Calculated properties

PBEsol gives ZnTe in F-43m (remark: without LO-TO splitting) a maximum zone-center phonon frequency (no LO-TO splitting) of 183 cm^-1. In the lab, it shows a highest zone-centre phonon of 177 cm⁻¹ (zinc blende, single crystal, 300 K, off-resonance Raman).
r2SCAN predicts that hexagonal NbMoSiC in P6̄m2 (remark: without LO-TO splitting) has a maximum zone-center phonon frequency (no LO-TO splitting) of 583 cm^-1.
PET-OMAD-S (machine-learned potential) predicts that hcp Ru (at 9 gigapascals) (remark: without LO-TO splitting) has a maximum zone-center phonon frequency (no LO-TO splitting) of 272 cm^-1.
PBEsol gives defect chalcopyrite CdGa₂Se₄ in I4̄ (remark: without LO-TO splitting) a maximum zone-center phonon frequency (no LO-TO splitting) of 253 cm^-1. Experimentally, it has a highest zone-centre phonon of 257 cm⁻¹ (single crystal, room-temperature Raman).
PBEsol gives tetragonal AlPO₄ in I4̄ (remark: without LO-TO splitting) a maximum zone-center phonon frequency (no LO-TO splitting) of 1093 cm^-1.
PBEsol gives hexagonal K₃Sb (remark: without LO-TO splitting) a maximum zone-center phonon frequency (no LO-TO splitting) of 133 cm^-1.
r2SCAN gives CoCuAl3 in P3m1 (remark: without LO-TO splitting) a maximum zone-center phonon frequency (no LO-TO splitting) of 390 cm^-1.
r2SCAN predicts that tetragonal TaZr₂TiN₄ in P4/mmm (remark: without LO-TO splitting) has a maximum zone-center phonon frequency (no LO-TO splitting) of 563 cm^-1.
PET-MAD-S 1.6 (machine-learned potential) predicts that Ta3Sn in Pm-3n (remark: without LO-TO splitting) has a maximum zone-center phonon frequency (no LO-TO splitting) of 179 cm^-1.
PBEsol predicts that B2 WMo in Pm3̄m (remark: without LO-TO splitting) has a maximum zone-center phonon frequency (no LO-TO splitting) of 188 cm^-1.
PET-OMAD-S (machine-learned potential) predicts that In3GaN4 in P-4m2 (remark: without LO-TO splitting) has a maximum zone-center phonon frequency (no LO-TO splitting) of 600 cm^-1.
PBEsol predicts that RhNiTi2 in P4/mmm (remark: without LO-TO splitting) has a maximum zone-center phonon frequency (no LO-TO splitting) of 303 cm^-1.
PBEsol gives InTe in Fm-3m (remark: without LO-TO splitting) a maximum zone-center phonon frequency (no LO-TO splitting) of 90 cm^-1.
PET-MAD-S 1.6 (machine-learned potential) predicts that GaAlNP in Pmm2 (remark: without LO-TO splitting) has a maximum zone-center phonon frequency (no LO-TO splitting) of 576 cm^-1.
PBEsol gives tetragonal W₂Ge₃ in I4/mmm (remark: without LO-TO splitting) a maximum zone-center phonon frequency (no LO-TO splitting) of 230 cm^-1.
PBEsol gives tetragonal MgCd₂Te₃ in I4̄m2 (remark: without LO-TO splitting) a maximum zone-center phonon frequency (no LO-TO splitting) of 261 cm^-1.